C28H24N2O4S4 in P-1, at 1 GPa; HLE16; calculated minimum direct band gap: 1.250 eV
NdGeSi in No. 63; MACE-MPA-0 (machine-learned potential); G_H: 40.77 GPa; E_VRH: 102.9 GPa; Voigt-Reuss-Hill Poisson ratio ν_VRH: 0.261; longitudinal sound velocity v_l (polycrystalline): 4.626 km s⁻¹; aggregate shear-wave velocity V_S: 2.629 km s⁻¹; Debye temperature from elastic constants: 306.1 K
Nb4ZnC2As in No. 187, biaxially strained by +1.5% in the (0001) plane, cell otherwise fixed; PBEsol; N(E) within ~0.2 eV of E_F: 0.353 states/eV per atom; strain energy E_s: 7.672 meV per atom; average in-plane normal stress (+ tensile, − compressive): 6.212 GPa
Ca4SnTe5 in I4/mmm, at 6 GPa; r2SCAN; electron effective mass: 0.34 mₑ
ScHfIrCo in F-43m; PBEsol; bulk modulus: 175 GPa
C12H12S4 in No. 14, pressurized to 3 GPa; LDA; directional harmonic mean hole mass ⟨1/m_h*⟩⁻¹: 0.592 mₑ
CsHgScCl6 in No. 149; PBEsol; frequency of the lowest Γ-point optical mode (negative values denote imaginary frequencies): 30.32 cm⁻¹; mean electronic dielectric constant ε_∞: 3.075; polarization-averaged long-wavelength refractive index: 1.754; optical birefringence (extraordinary minus ordinary): -0.190
A15 Ti3Pt; r2SCAN; atomic volume: 15.9 A^3/atom [experiment: volume = 15.91 Å³/atom (diffraction)]
USn3 in Pm-3m; HSE12s (remark: not the ground state); N(E) within ~0.2 eV of E_F: 0.481 states/eV per atom
Cu2Te2Se in No. 12, constrained to the Ag2Te2Se lattice; PBEsol; N(E) within ~0.2 eV of E_F: 0.671 states/eV per atom
Rh2Pd3 in No. 166; PBEsol; N(E) within ~0.2 eV of E_F: 1.716 states/eV per atom
CsNbS2 in No. 187; MVS; directional harmonic mean hole mass ⟨1/m_h*⟩⁻¹: 0.461 mₑ
Nb4W5 in No. 164; PET-OMAD-S (machine-learned potential) (remark: without LO-TO splitting); highest optical phonon frequency at Γ: 228 cm⁻¹
ScCdIn2 in No. 123; PBEsol; calculated E_g: 0.00 eV
Nb3SbO8F4 in No. 25; PET-MAD-S 1.6 (machine-learned potential); atomic volume: 15.2 A^3/atom
CdSn4Se5 in No. 87, pressurized to 1.5 GPa; PBEsol; atomic volume: 24.9 A^3/atom
LaMnPtGe2 in No. 119, -1% isotropic strain within the (001) plane; PBEsol; lattice parameter a: 4.168 Å; cell parameter along the c axis: 10.64 Å; D_calc: 9.598 g/cm³; average distance from each atom to its closest neighbor: 2.638 Å; smallest first-neighbour distance of manganese: 2.493 Å; longest Mn–neighbour distance in the first coordination sphere: 2.493 Å
Nb4W2CoPt in No. 166; MACE-MPA-0 (machine-learned potential); G_H: 61.32 GPa; E_VRH: 168.4 GPa; elastic stiffness coefficient c11: 315.2 GPa; elastic stiffness coefficient c12: 184.5 GPa; elastic stiffness coefficient c13: 168.6 GPa; elastic stiffness coefficient c33: 316.8 GPa
C5H3BrN2O2 in No. 1, pressurized to 4 GPa; HSE06+D3; onset energy of strong light absorption (abs. coeff. 10/μm): 3.238 eV; spectral reflectance at 589 nm: 11.87 %; optical constant n at 589 nm: 2.051; extinction coefficient κ (λ = 589 nm): 0.000; optical constant n at 193 nm: 1.780; extinction coefficient κ (λ = 193 nm): 0.668
CaInI3 in No. 160; PET-OMAD-S (machine-learned potential); bulk modulus: 13 GPa
TiV2NbO8 in No. 10, pressurized to 5 GPa; MS-B86bl; N(E) within ~0.4 eV of E_F: 0.336 states/eV per atom; spin polarisation of the electronic states near the Fermi level: 97.09 %; maximum spin magnetic moment on a single atom: 1.411 μ_B
Zr2MnHg in P4/mmm, at 7.5 GPa; AM05; N(E) within ~0.2 eV of E_F: 0.820 states/eV per atom; mean magnitude of the group velocity on the Fermi surface: 3.282 10⁵ m/s
V4CoNi3Si4 in No. 25; r2SCAN; lattice parameter a: 3.802 Å; b: 3.810 Å; cell parameter along the c axis: 11.08 Å; D_calc: 5.702 g/cm³; average distance from each atom to its closest neighbor: 2.311 Å
Mg2SnHgSe4 in C2/m; r2SCAN; D_calc: 6.142 g/cm³; average distance from each atom to its closest neighbor: 2.793 Å; lattice parameter a: 13.51 Å; b: 4.022 Å; cell parameter along the c axis: 6.902 Å; β angle of the conventional unit cell: 99.70 deg
AlBNP in C2/m, at 15 GPa; LDA; directional harmonic mean hole mass ⟨1/m_h*⟩⁻¹: 0.445 mₑ
LaNiO2 in No. 123, pressurized to 15 GPa; OFR2; N(E) within ~0.2 eV of E_F: 0.261 states/eV per atom; mean magnitude of the group velocity on the Fermi surface: 4.502 10⁵ m/s; spin polarisation of the electronic states near the Fermi level: -14.09 %; maximum spin magnetic moment on a single atom: 0.605 μ_B
Ta2Si in I4/mcm, -0.8% uniaxial strain along [100]; PBEsol; calculated E_g: 0.00 eV [experiment: unstrained Ta2Si (I4/mcm): band gap = 0 eV (metallic, no gap)]
CoMn2TiO6 in No. 146; PBEsol (remark: doubtful: differences from other cells or methods may come from unequal k-meshes, smearings or other settings); G_H: 30.11 GPa; E_VRH: 83.83 GPa; elastic stiffness coefficient c11: 200.1 GPa; elastic stiffness coefficient c12: 70.52 GPa; elastic stiffness coefficient c13: 91.72 GPa; elastic stiffness coefficient c33: 275.5 GPa
Ir3CuAl4 in No. 10; MACE-MPA-0 (machine-learned potential); frequency of the lowest Γ-point optical mode (negative values denote imaginary frequencies): 71.62 cm⁻¹
NbIr2Al6 in No. 69; mBEEF; atomic volume: 14.5 A^3/atom
NaSnPO5 in No. 15; PBEsol; atomic volume: 12.1 A^3/atom
CrNi5Cu2 in No. 139; r2SCAN; total magnetic moment per atom: 0.53 μB per atom